Calculated properties

Crystal; Symmetry; Case; measured; Functional; Remark; Result
YScInN₃; P3̄m1, #164; P-3m1 order with 33% unlike pairs; -; PET-OMat-S (machine-learned potential); -; "transverse speed of sound in a polycrystal 3.935 km/s; elastic Debye temperature 552.6 K"
zinc-blende GaAs; F-43m; +1.2% biaxial strain in the (110) plane; unstrained GaAs (F-43m): volume = 22.59 Å³/atom (diffraction); DFT (PBE); -; volume 24.2 Å³ per atom
wurtzite Si₀.₅Ge₀.₅; -; -; -; SCAN; doubtful: it includes the strain energy of another functional's geometry; energy relative to the P3m1 structure 7.07 meV/atom
ZnAg₂Ge; Fm3̄m, #225; on the lattice of LiAg2Ge; -; DFT (PBE); -; "density of states within about 0.2 eV of the Fermi level 0.312 states/eV per atom; mean Fermi velocity 9.686 10⁵ m/s; Drude plasma energy (mean over directions) 6.745 eV; resistivity times mean free path, ρλ (mean over directions) 10.41 10⁻¹⁶ Ω m²"
LaRu₂Ge₂; I4/mmm, #139; -; -; PET-OMat-S (machine-learned potential); -; volume 19.1 Å³ per atom
CrCl3; -; sheet; -; DFT (LDA); -; ionization potential 6.56 eV
In₄GeO₈; C2/m, #12; -; -; DFT (PBE); -; calculated band gap 0.90 eV
Cd₄TeSeS₂; Cm, #8; -; -; SevenNet-l3i5 (machine-learned potential); -; volume 29.5 Å³ per atom
NiZnGa4; C2/m; -2.25% biaxial strain in the (001) plane; -; DFT (PBEsol); -; volume 15.9 Å³ per atom
Fe₂Pt₃Ni₃; Cmmm, #65; +3% uniaxial strain along [010]; -; DFT (PBE); -; volume 13.3 Å³ per atom
CoNiGeSi; Pmm2, #25; -3% biaxial strain in the (100) plane; -; optB86b-vdW; doubtful: it relaxed to a cell whose proportions differ from the given one's by over 8%; "density of states within about 0.2 eV of the Fermi level 0.559 states/eV per atom; mean Fermi velocity 3.074 10⁵ m/s; energy relative to the unstrained cell 11.92 meV/atom; mean in-plane stress, positive in tension -5.400 GPa"
ordered CdSe₀.₂Te₀.₈; I4̄, #82; +4.5% uniaxial strain along [110]; -; DFT (r2SCAN); -; hole mass (harmonic mean over directions) 0.215 m_e
V₂O₃; R3̄m, #166; -0.8% biaxial strain in the (0001) plane; unstrained V2O3 (karelianite, R-3c): density = 5.021 g/cm³ (X-ray density from cell volume, diffraction); DFT (PBEsol); -; "lattice constant a 5.976 Å; lattice constant c 8.875 Å; density 2.720 g/cm³; mean distance to the nearest neighbour 1.754 Å; shortest distance from V to its first shell of neighbours 1.754 Å; longest distance from V to its first shell of neighbours 1.754 Å"
CaZn₃O₄; Amm2, #38; -; -; SevenNet-l3i5 (machine-learned potential); -; "shear modulus (Hill average) 22.18 GPa; Young's modulus (Hill average) 61.94 GPa; Poisson's ratio (Hill average) 0.396; longitudinal speed of sound in a polycrystal 5.436 km/s; transverse speed of sound in a polycrystal 2.253 km/s; elastic Debye temperature 313.0 K"
Pb₄SSeTe₂; P2/m, #10; -; -; DFT (PBE); -; calculated smallest direct gap 0.619 eV
MnFeCoNi; Pmmm, #47; -; -; DFT (PBEsol); -; lowest optical phonon at the zone centre (negative if imaginary) 153.5 cm⁻¹
In2Ga3P3As2; Cm; -; -; rSCAN; doubtful: it includes the strain energy of another functional's geometry; energy of formation -0.43 eV per atom
KScSn₂O₆; Pmm2, #25; +1.5% biaxial strain in the (010) plane; -; PET-OMat-S (machine-learned potential); -; volume 14.3 Å³ per atom
monoclinic ZrO₂; P2₁/c, #14; -; a = 5.148, b = 5.203, c = 5.316 Å (on the paper's own axes), density = 5.7 g/cm³ (monoclinic, given as specific gravity); DFT (PBEsol); -; "lattice constant a 5.128 Å; lattice constant b 5.212 Å; lattice constant c 5.296 Å; density 5.864 g/cm³; mean distance to the nearest neighbour 2.083 Å; β of the conventional cell 99.61 °"
MnW₂Si; Fm3̄m, #225; -; -; DFT (PBEsol); "not the ground state; without LO-TO splitting"; top optical phonon 317 cm⁻¹
W4S5Se3; Pm; -1% biaxial strain in the (001) plane; -; GFN1-xTB (tight binding); -; "hole mass (harmonic mean over directions) 1.141 m_e; energy relative to the unstrained cell 2.502 meV/atom; mean in-plane stress, positive in tension -2.320 GPa"
In₄Al₂P₃As₃; Pmm2, #25; -; -; PBE+D3; -; volume 25.5 Å³ per atom
BSb; P6̄m2, #187; -; -; DFT (LDA); doubtful: the gap is so narrow that the bands may be crossed or inverted; calculated band gap 0.11 eV
TaCr₃Si₄; R3, #146; +3% uniaxial strain along [0001], other dimensions held; -; DFT (PBEsol); -; "density of states within about 0.2 eV of the Fermi level 0.922 states/eV per atom; energy relative to the unstrained cell 12.62 meV/atom; uniaxial stress, positive in tension 10.29 GPa"
C₃Sn₃N₈; P6̄, #174; at 10 GPa; -; PET-OMAD-S (machine-learned potential); -; volume 9.7 Å³ per atom
Cd₂HgS₂Se; Imm2, #44; -; -; PET-OMAD-S (machine-learned potential); -; bulk modulus 56 GPa
Ta₃S₄; C2/m, #12; +2% uniaxial strain along [100]; -; PET-OMat-S (machine-learned potential); -; volume 17.7 Å³ per atom
ordered InP₀.₅As₀.₅; P4̄m2, #115; +2% uniaxial strain along [001]; -; SevenNet-l3i5+D3(BJ) (machine-learned potential); -; "energy relative to the unstrained cell 2.012 meV/atom; uniaxial stress, positive in tension 1.195 GPa"
ZrTaSe₄; P3̄m1, #164; -; -; optB88-vdW; -; density of states within about 0.2 eV of the Fermi level 0.435 states/eV per atom
SnGeS₂Te₂; Pm, #6; -; -; DFT (LDA); -; energy of formation -0.17 eV per atom
SiSn; F-43m; -; -; DFT (PBEsol); -; "shear modulus (Hill average) 38.29 GPa; Young's modulus (Hill average) 95.11 GPa; energy relative to the P3m1 structure 0.47 meV/atom; Poisson's ratio (Hill average) 0.242; Vickers hardness (empirical estimate) 5.782 GPa"
Zr2SnGeO8; Cmm2; -; -; DFT (PBEsol); -; hole mass (harmonic mean over directions) 1.854 m_e